ZrS3 (P21/m), (101) surface, ending in S over S and ZrS by r²SCAN+rVV10 → surface energy 0.41 J/m²
AgZnPO4 (P21/c, no. 14), antisite Ag on the Zn sublattice (Ag_Zn) by r²SCAN with HSE06 band edges (remark: further charges may be stable) → transition level above valence band (0/-1) 1.96 eV, transition level below conduction band (0/-1) 1.64 eV
AgInSeS(101) slab (I212121, no. 24), outermost layer Se, subsurface In, from the bulk band edges by r²SCAN+rVV10 → electron affinity 5.16 eV
η-Cu2In(11-23) slab (P63/mmc, no. 194), outermost layer a half layer of CuIn, subsurface Cu by DFT (r2SCAN) → outer atoms move out from slab middle (Cu) -0.80 Å, outer atoms move out from slab middle (In) -0.31 Å
Cu2HgSnTeS3 (I-42m, no. 121), statistically disordered mixed crystal by r²SCAN+rVV10 → mean nearest neighbour distances (Cu–Te) 2.57 Å, mean nearest neighbour distances (Cu–S) 2.30 Å, mean nearest neighbour distances (Hg–Te) 2.77 Å, mean nearest neighbour distances (Hg–S) 2.59 Å, mean nearest neighbour distances (Sn–Te) 2.73 Å, mean nearest neighbour distances (Sn–S) 2.46 Å
GaN, Fe–vacancy complex (Fe_Ga–V_N) by hybrid DFT (HSE06) → transition level above valence band (0/-1) 2.63 eV, transition level below conduction band (0/-1) 0.57 eV
ZnO by DFT (r2SCAN) → volume 11.8 Å³ per atom; vs lab value: volume 11.90 Å³/atom (293 K, diffraction)
Sc3Co2Si3(010) slab (Cmcm, no. 63), outermost layer 2 Sc, subsurface 2 Si by DFT (r2SCAN) → moment within spheres of topmost atoms (Co) 0.87 μB
hexagonal TaB2, Rh at infinite dilution by DFT (r2SCAN) (remark: it replaces B) → heat of solution at saturation 1.14 eV, change of volume 13.9 Å³ per solute atom, strongest binding with a neighbouring vacancy -0.20 eV
MgRuSn4 (I4/mcm), (101) surface, ending in half a plane of Mg over Sn by DFT (r2SCAN) → surface energy 0.87 J/m²
Ba3Pt2 (R-3m, no. 166) by r²SCAN+rVV10 → nearest neighbours (Ba–Pt) 3.06 Å
BiCu3S4(110) slab (I-42m, no. 121), outermost layer S, subsurface 2 Cu by DFT (r2SCAN) → work function 5.60 eV
Ac2CdBr8 (C2/m, no. 12) by r²SCAN+rVV10 → formation energy -1.97 eV per atom
Ca2B6O11 (P21/c, no. 14), H interstitial (H_i) by hybrid DFT (HSE06) → transition level above valence band (+1/-1) 3.88 eV, transition level below conduction band (+1/-1) 3.64 eV
NaAuO2 (Cmcm), (100) surface, ending in NaAuO2 over NaAuO2, from the bulk band edges by DFT (r2SCAN) → electron affinity 3.87 eV
inverse perovskite Sr3GeO(110) slab (Pnma, no. 62), outermost layer a half layer of Sr4Ge2, subsurface Sr by r²SCAN+rVV10 → surface energy 0.95 J/m²
Ti7MoN8(110) slab (Fm-3m, no. 225), outermost layer a half layer of Ti4N4, subsurface Ti3MoN4 by DFT (r2SCAN) → tensile surface stress averaged over directions 1.1 N/m
AgVO3·H2O (Pnma), interstitial H by r²SCAN+rVV10 with HSE06 band edges → transition level above valence band (+1/0) 2.11 eV, transition level below conduction band (+1/0) 1.23 eV
ZrMo2O8 (C2/m) by r²SCAN+rVV10 → formation energy -2.54 eV per atom
VSiO3 (C2/c, no. 15) by r²SCAN+U → energy above hull 19 meV/atom, density 4.01 g/cm³
KTlO2 (R-3m, no. 166), Sn substituting for Tl (Sn_Tl), in the growth that favours it most by r²SCAN with HSE06 band edges (remark: further charges may be stable) → formation energy with Fermi level in mid gap -1.09 eV
NiMnO2F2(010) slab (P2/c, no. 13), outermost layer 2 F, subsurface Ni by r²SCAN+U → tensile surface stress averaged over directions 0.8 N/m
Zn4B6O13 (I-43m), C on O's site, site 2a at 0 0 0 by hybrid DFT (HSE06) (remark: further charges may be stable) → transition level above valence band (+4/+3) 0.07 eV, transition level below conduction band (+4/+3) 5.41 eV, transition level above valence band (+3/+2) 1.34 eV, transition level below conduction band (+3/+2) 4.14 eV, transition level above valence band (+2/0) 1.69 eV, transition level below conduction band (+2/0) 3.79 eV
BaCaSi (Pnma), (101) surface, ending in Ba over Si, Ba and Ca by DFT (r2SCAN) → outer atoms move out from slab middle (Ba) 0.16 Å